Calculated properties

| Formula | Symmetry | Theory | Bulk modulus [GPa] | measured |
|---|---|---|---|---|
| CsCl-type AgLa | Pm-3m, no. 221 | PBE+D3 | 56 | bulk modulus 48.9 GPa (270 K, from measured elastic constants) |
| CeS | Fm-3m | SCAN | 74 | bulk modulus 82 GPa |
| alpha-trimagnesium dibismuthide | - | HSE06 | 41 | bulk modulus 37 GPa (trigonal CaAl2Si2-type, 300 K, equation of state fit to powder XRD) |
| dolomite CaMg(CO3)2 | R-3 | HSE06+D3, Reuss's bound, as under hydrostatic pressure | 96 | bulk modulus 94.9 GPa (dolomite) |